LDA predicts that SnO [Pmn21] (+1.2% shear strain between [100] and [001]) has a calculated Eg (direct) of 1.922 eV. When unstrained SnO (P4/nmm) is measured, the smallest direct gap is 2.27 eV. B1WC predicts that Be3ZnS2Se2 [R3m] (-3% biaxial strain in the (0001) plane) has a calculated Eg (direct) of 3.340 eV. HSE06 predicts that Fr2KBiH2F4 [I4/mmm] has a calculated Eg (direct) of 3.414 eV and a directionally averaged hole effective mass (harmonic mean) of 1.015 m_e. DD-RSH-CAM predicts that ordered Ga0.5Al0.5N [R-3m] (at 8 GPa) has a calculated Eg (direct) of 5.199 eV. HSE12+SOC predicts that Cs3F2Br [P-3m1] (-3% biaxial strain in the (10-10) plane) has a calculated Eg (direct) of 5.786 eV. PBEsol gives 33R-silicon carbide a calculated Eg (direct) of 3.007 eV. In experiments on SiC (3C, F-43m), the smallest direct gap is 6.0 eV (298 K). DD-PBE0 gives fergusonite LaNbO4 [C2/c] (-1.2% biaxial strain in the (001) plane) a calculated Eg (direct) of 5.902 eV. In experiments on unstrained LaNbO4 (monoclinic fergusonite, C2/c), the band gap is 4.35 eV (powder, UV-vis diffuse reflectance). HSE03 gives Mg3PBr3 [Pm] (on the lattice of Mg3PCl3) a calculated Eg (direct) of 2.692 eV. GAM gives ordered PbS0.2Se0.8 [C2/m] a calculated Eg (direct) of 0.771 eV. DD-r2SCANH predicts that Ruddlesden-Popper strontium orthotitanate [I4/mmm] (+2.4% shear strain between [110] and [001]) has a calculated Eg (direct) of 4.441 eV. DD-r2SCANH predicts that 10H-zinc sulphide (+0.75% biaxial strain in the (11-20) plane) has a calculated Eg (direct) of 3.883 eV. When unstrained ZnS (β, F-43m) is measured, the band gap is 3.6 eV (0 K). r2SCAN+D3(BJ)-ATM predicts that Na2YBiO4 [P2/m] (at 5 GPa) has a calculated Eg (direct) of 2.914 eV. DSH predicts that 3R-silver indium oxide has a calculated Eg (direct) of 3.297 eV. Experiment gives it a smallest direct gap of 3.0 eV (3-layer polytype, powder, diffuse reflectance). WC gives ordered Cd0.25Hg0.25Zn0.5Te [P-42m] a calculated Eg (direct) of 0.299 eV. SOGGA gives rubidium tantalate [Pm-3m] a calculated Eg (direct) of 2.457 eV. revPBE0 gives ordered PbS0.5Se0.5 [R-3m] a calculated Eg (direct) of 1.464 eV. Experiment gives PbS0.5Se0.5 (alloy, Fm-3m) a band gap of 0.33 eV (300 K). HSE06 predicts that LiYAuTl [F-43m] (remark: doubtful: the gap is so narrow that the bands may be crossed or inverted) has a calculated Eg (direct) of 1.245 eV. HSE06 gives Cs2Sr2PBi [P4mm] a calculated Eg (direct) of 1.527 eV. AK13 gives NaCaP [P4/nmm] a calculated Eg (direct) of 3.349 eV. DD-RSH-CAM gives magnesia (+2.25% uniaxial strain along [111], other dimensions held) a calculated Eg (direct) of 8.151 eV. As measured, unstrained MgO (rock-salt, Fm-3m) has a band gap of 7.8 eV (approximate). r²SCAN gives Ca2AlVO6 [Fm-3m] a calculated Eg (direct) of 1.551 eV. HSE06 predicts that Ga2B4As3Sb3 [P3m1] has a calculated Eg (direct) of 0.908 eV and a directionally averaged hole effective mass (harmonic mean) of 0.217 m_e. HSE06+D3(BJ) gives GeBiSe3 [R-3] a calculated Eg (direct) of 0.693 eV and a directionally averaged hole effective mass (harmonic mean) of 0.264 m_e. optB88-vdW gives K2CdSnS4 [I-4] (at 0.5 GPa) a calculated Eg (direct) of 1.737 eV.